Calculated properties

1. ordered In0.2Al0.8As (P2_1, #4): r²SCAN+rVV10 rigidity modulus 41 GPa, modulus of elasticity 103 GPa
2. HgCd2ZnSe4 (Pmn21): r²SCAN+rVV10 rigidity modulus 16 GPa, modulus of elasticity 45 GPa
3. BaSb2O6 (P-31m, #162): r2SCAN rigidity modulus 44 GPa, modulus of elasticity 114 GPa
4. CuO (Pm-3m, #221): r²SCAN+U rigidity modulus 86 GPa, modulus of elasticity 222 GPa [experiment: CuO (C2/c): shear modulus 47 GPa (polycrystal, measured elastic data extrapolated to full density), Young's modulus 125 GPa (polycrystal, measured elastic data extrapolated to full density)]
5. ScZr6NbN8 (Fm-3m, #225): PBEsol rigidity modulus 159 GPa, modulus of elasticity 399 GPa
6. Fe2Al2As2O9 (Pbam, #55): r²SCAN+U rigidity modulus 62 GPa, modulus of elasticity 157 GPa
7. K3Ga2V3O12 (C2/c, #15): r²SCAN+U rigidity modulus 46 GPa, modulus of elasticity 119 GPa
8. GaAl4Sb5 (I-4): r2SCAN rigidity modulus 33 GPa, modulus of elasticity 82 GPa
9. Cs2Pt3HfTe6 (R-3m, #166): r²SCAN+rVV10 rigidity modulus 12 GPa, modulus of elasticity 31 GPa
10. AgZnSbTe4 (I-4, #82): r2SCAN rigidity modulus 12 GPa, modulus of elasticity 31 GPa
11. Ni5Ge3 (C2/c, #15): r2SCAN rigidity modulus 65 GPa, modulus of elasticity 173 GPa
12. Ba3PCl3 (Pm-3m, #221): r²SCAN+rVV10 rigidity modulus 18 GPa, modulus of elasticity 46 GPa
13. rutile-type TaO2: r²SCAN+rVV10 rigidity modulus 108 GPa, modulus of elasticity 287 GPa
14. ordered Cs0.5Na0.5FeSiO4 (P2_1, #4): r²SCAN+U+rVV10 rigidity modulus 24 GPa, modulus of elasticity 58 GPa
15. CaPb3TeS3 (Pm-3m, #221): r2SCAN rigidity modulus 31 GPa, modulus of elasticity 77 GPa
16. C12H9BNF5 (P1, #1): r²SCAN+rVV10 rigidity modulus 3 GPa, modulus of elasticity 9 GPa
17. Ca2Mg2Cu6Zn9 (R-3m, #166): r2SCAN rigidity modulus 43 GPa, modulus of elasticity 111 GPa
18. Mg4VO5 (I4/m, #87): r²SCAN+U rigidity modulus 129 GPa, modulus of elasticity 309 GPa
19. Ir4BeSi2 (Pnma, #62): PBEsol rigidity modulus 114 GPa, modulus of elasticity 302 GPa
20. Ti5Sn3O16 (P-4m2, #115): r²SCAN+U rigidity modulus 54 GPa, modulus of elasticity 147 GPa
21. MnNiZn (Cmcm, #63): r2SCAN rigidity modulus 66 GPa, modulus of elasticity 170 GPa
22. MgAl2As2 (R-3m, #166): r2SCAN rigidity modulus 41 GPa, modulus of elasticity 103 GPa
23. YMgAu2 (Fm-3m, #225): r2SCAN rigidity modulus 21 GPa, modulus of elasticity 58 GPa
24. Ag2NiGeO4 (P2/m, #10): r²SCAN+U rigidity modulus 47 GPa, modulus of elasticity 129 GPa